{"formula": "CsTi2As2", "sg": "I4/mmm, #139", "xc": "r2SCAN meta-GGA", "average volume per atom [Å³ per atom]": 28}
{"formula": "Tl4CaBr6", "sg": "P4/mnc, #128", "xc": "r2SCAN+rVV10", "average volume per atom [Å³ per atom]": 32}
{"formula": "BaSrIr4Ge4", "sg": "P4/mmm, #123", "case": "no spin", "xc": "r2SCAN meta-GGA", "average volume per atom [Å³ per atom]": 20}
{"formula": "Cs2MnO3", "sg": "Imma, #74", "xc": "r2SCAN+U", "average volume per atom [Å³ per atom]": 21}
{"formula": "Ce3Sb", "sg": "Pm-3m, #221", "case": "no spin", "xc": "DFT (PBE)", "average volume per atom [Å³ per atom]": 27}
{"formula": "MgNiP2O7", "sg": "C2, #5", "xc": "r2SCAN+U", "average volume per atom [Å³ per atom]": 11}
{"formula": "TlTaS3", "sg": "Cmc21, #36", "xc": "r2SCAN meta-GGA", "average volume per atom [Å³ per atom]": 28, "experimental value": "TlTaS3 (Pnma): volume 22.97 Å³/atom (diffraction)"}
{"formula": "Ba2TbNbO6", "sg": "I4/m, #87", "xc": "r2SCAN meta-GGA", "average volume per atom [Å³ per atom]": 15, "experimental value": "volume 15.19 Å³/atom (diffraction)"}
{"formula": "Sm3TiBi5", "sg": "P63/mcm", "xc": "r2SCAN+rVV10", "average volume per atom [Å³ per atom]": 28}
{"formula": "ordered Sn0.5Ge0.5S", "sg": "Pmc21, #26", "xc": "optB86b-vdW", "average volume per atom [Å³ per atom]": 22}
{"formula": "In2AlHTe4", "sg": "Cm, #8", "xc": "r2SCAN meta-GGA", "average volume per atom [Å³ per atom]": 35}
{"formula": "NbCo2B", "sg": "P21/c", "xc": "r2SCAN meta-GGA", "average volume per atom [Å³ per atom]": 11}
{"formula": "KMnCl4", "sg": "R-3, #148", "xc": "r2SCAN+U", "average volume per atom [Å³ per atom]": 27}
{"formula": "Th2OsTe2", "sg": "P-3m1", "xc": "DFT (PBE)", "average volume per atom [Å³ per atom]": 34}
{"formula": "ScPt2B", "sg": "P6222", "xc": "r2SCAN meta-GGA", "average volume per atom [Å³ per atom]": 15}
{"formula": "Mn6Zn2CN", "sg": "P4/mmm, #123", "xc": "r2SCAN meta-GGA", "average volume per atom [Å³ per atom]": 13}
{"formula": "Na4Fe7O12", "sg": "C2", "xc": "r2SCAN+U", "average volume per atom [Å³ per atom]": 11}
{"formula": "LuPaPt2", "sg": "Fm-3m, #225", "xc": "r2SCAN meta-GGA", "average volume per atom [Å³ per atom]": 21}
{"formula": "zinc-blende silver iodide", "xc": "HSE06 hybrid DFT", "average volume per atom [Å³ per atom]": 36, "experimental value": "volume 34.31 Å³/atom (diffraction)"}
{"formula": "YBiO2(TeO3)", "sg": "Cm", "xc": "r2SCANh", "average volume per atom [Å³ per atom]": 15}
{"formula": "NaCaLaSb2", "sg": "P3m1, #156", "xc": "r2SCAN meta-GGA", "average volume per atom [Å³ per atom]": 34}
{"formula": "B35 iron germanide", "xc": "r2SCAN meta-GGA", "average volume per atom [Å³ per atom]": 15, "experimental value": "FeGe (P213): volume 12.89 Å³/atom (diffraction)"}
{"formula": "KCdInAs2", "sg": "I-4m2", "xc": "HSEsol", "average volume per atom [Å³ per atom]": 27}
{"formula": "YbAu", "sg": "Pnma, #62", "xc": "r2SCAN meta-GGA", "average volume per atom [Å³ per atom]": 24, "experimental value": "YbAu (Pm-3m): volume 22.62 Å³/atom (diffraction)"}